First-principles data

Sc2Ga2AlN5 (space group R3m) / SevenNet-0 (machine-learned potential) (remark: without LO-TO splitting) / highest phonon wavenumber at q = 0 (without LO–TO splitting) 722 cm^-1
LaLuO3 (space group R-3c) / LDA / directionally averaged hole effective mass (harmonic mean) 0.915 m_0
Pd3Au (space group I4/mmm) / LDA / DOS near EF (about ±0.2 eV) 1.434 states/eV per atom
Mo2CoAl (space group F-43m), cell parameters taken from Cr2CoAl / PW91 / net magnetic moment μ 0.00 μB/atom
InBN2 (space group P-4m2) / PBE / unit-cell parameter a 2.946 Å / unit cell dimension c 4.696 Å / crystallographic density Dx 6.260 g cm⁻³ / mean nearest-neighbour (NN) spacing 1.792 Å / minimum distance from B to its nearest neighbors 1.679 Å / d_max from B to its first coordination shell 1.679 Å
ordered AlAs0.25Sb0.75 (space group P3m1) / PBE / volume 28.5 Å³/atom
MgZn5O6 (space group P31m), -1.5% isotropic strain within the (0001) plane / PBE / lattice strain perpendicular to the (0001) planes 1.387 %
NaY2ScS4 (space group C2/m), +3% uniaxial strain along [010] / r²SCAN (remark: doubtful: the average over energy may be far from the value at the Fermi level itself, and can even change the other way) / DOS near EF (about ±0.2 eV) 0.344 states/eV per atom
ThPt2Si2 (space group I4/mmm), -2.4% isotropic strain within the (100) plane / PET-MAD-S 1.6 (machine-learned potential) (remark: without LO-TO splitting) / highest phonon wavenumber at q = 0 (without LO–TO splitting) 465 cm^-1
SnBiBr (space group P3m1) / LDA / DOS near EF (about ±0.2 eV) 0.438 states/eV per atom / mean carrier speed at the Fermi energy 7.772 10⁵ m/s
NaLi2CuTiSe4 (space group P-42m), -3% isotropic strain within the (001) plane / GLLB-SC (remark: doubtful) / directionally averaged hole effective mass (harmonic mean) 1.386 m_0
lacunar spinel Mo4AlS8 (space group F-43m) / PET-OMat-S (machine-learned potential) / volume 18.1 Å³/atom; vs measured: volume = 17.65 Å³/atom (diffraction)
GeSi5C6 (space group P3m1) / PET-OMat-S (machine-learned potential) / volume 10.8 Å³/atom
RuRhCo2 (space group Cmmm), +1.6% isotropic strain within the (001) plane / RPBE / DOS near EF (about ±0.2 eV) 1.362 states/eV per atom / mean carrier speed at the Fermi energy 3.527 10⁵ m/s / degree of spin polarisation around EF -7.24 % / largest single-site spin moment (m_max) 1.051 μ_B
MoSSe (space group P-3m1) / GFN1-xTB (tight binding) (remark: doubtful: it relaxed to a cell whose proportions differ from the given one's by over 8%) / elastic stiffness c33 72.20 GPa / elastic stiffness c44 6.62 GPa / Poisson's ratio (Hill) 0.294
L21 MnRh2Sn / RPBE / DOS near EF (about ±0.2 eV) 0.472 states/eV per atom / mean carrier speed at the Fermi energy 4.285 10⁵ m/s / degree of spin polarisation around EF 11.40 % / largest single-site spin moment (m_max) 3.779 μ_B
ordered Ga0.75Al0.25N (space group P3m1) / r2SCAN+rVV10 / directionally averaged hole effective mass (harmonic mean) 0.566 m_0
ordered CdSe0.25S0.75 (space group P-43m) / PBEsol / Poisson's ratio (Hill) 0.370 / longitudinal wave velocity of the polycrystalline aggregate 4.011 km/s / polycrystalline transverse sound velocity 1.823 km/s / ΘD (elastic) 207.6 K
TaWTe8 (space group P422) / r²SCAN / formation energy per atom -0.10 eV atom⁻¹
Al3V2As3 (space group R32), magnetic ordering: ferromagnetic / PBEsol / volume 15.3 Å³/atom
SiO2 (space group P6222) / PBE / unit-cell parameter a 5.106 Å / unit cell dimension c 5.585 Å / crystallographic density Dx 2.374 g cm⁻³ / mean nearest-neighbour (NN) spacing 1.623 Å; vs measured: a = 4.999, c = 5.457 Å (high quartz, high-temperature form), density = 2.533 g/cm³ (β-quartz)
K2Fe2O3 (space group I213) / PBE+U / volume 21.0 Å³/atom
Pb5GeS4Se2 (space group C2/m) / SevenNet-l3i5 (machine-learned potential) / Hill shear modulus 25.05 GPa / E_VRH 64.71 GPa / Poisson's ratio (Hill) 0.292 / longitudinal wave velocity of the polycrystalline aggregate 3.444 km/s / polycrystalline transverse sound velocity 1.868 km/s / ΘD (elastic) 207.1 K
mercury chromium sulfide (space group Fd-3m) / PBEsol / volume 18.8 Å³/atom